Computed values

r2SCAN gives M-type gadolinium orthotantalate [C2/c] a net magnetic moment μ of 1.17 μB/atom. As measured, GdTaO4 (C2/c) has a saturation moment per atom of 1.147 μB (powder, saturating magnetisation at 2 K and 9 T).
PBEsol predicts that zinc lead manganese oxide (Zn2PbMnO6) [R3] has a net magnetic moment μ of 0.30 μB/atom.
PBEsol predicts that the (11-20) surface of MnFe2Ni [R-3m] (6.1 Å film) (remark: doubtful) has a net magnetic moment μ of 1.41 μB/atom.
HSE06 predicts that a (0001) film of Fe (about 8 Å thick, with In for the outermost Fe) has a net magnetic moment μ of 1.37 μB/atom.
PBEsol predicts that L10 CoPt [P4/mmm] has a net magnetic moment μ of 1.10 μB/atom. When CoPt (P4/mmm) is measured, the net moment is 1.2 μB/atom.
r2SCAN gives a thin (101)-oriented layer of europium ruthenium arsenide (EuRu2As2) (≈8 Å thick, As → Sb substitution at the outermost As sites) a net magnetic moment μ of 1.42 μB/atom.
HSE06 gives the (100) intermetallic TaCo4Al3 surface [I4/mmm] (d_slab = 6.1 Å) a net magnetic moment μ of 0.52 μB/atom.
HSEsol predicts that rhombohedral lanthanum iron oxide has a net magnetic moment μ of 1.00 μB/atom. Experiment gives LaFeO3 (orthorhombic perovskite, Pnma) a saturation moment per atom of 0.0088 μB (single crystal, in a saturating field, weak ferromagnetic moment of canted antiferromagnet, bulk).
r2SCAN predicts that a (001) slab of americium diiodide (AmI2) [P2_1/c] (d_slab = 15.2 Å) has a net magnetic moment μ of 2.33 μB/atom.
AM05 predicts that CoNiAuCuN [Pmmm] has a net magnetic moment μ of 0.27 μB/atom.
MS-B86bl gives a thin (100)-oriented layer of intermetallic Pt4NiCu5 (about 13 Å thick, orientation given in the ordered crystal's axes, with silver in place of the outermost copper) a net magnetic moment μ of 0.16 μB/atom.
HISS predicts that the (001) SbVO4 surface [P2_1/c] (d_slab = 10.3 Å) (remark: not the ground state) has a net magnetic moment μ of 0.17 μB/atom.
r2SCAN gives CrIr4Rh2Pd [P-4m2] (remark: doubtful) a net magnetic moment μ of 0.04 μB/atom.
rev-vdW-DF2+SOC gives a freestanding sheet of neptunyl difluoride (NpO2F2) [R-3m] (1L nanosheet) a net magnetic moment μ of 0.16 μB/atom.
BEEF-vdW predicts that the (101) surface of Co5CuGa4 [P4/mmm] (11.1 Å film) has a net magnetic moment μ of 0.23 μB/atom.
HSE06 predicts that lithium magnesium cobalt nitride (Li2MgCoN2) [R3m] (remark: not the ground state) has a net magnetic moment μ of 0.50 μB/atom.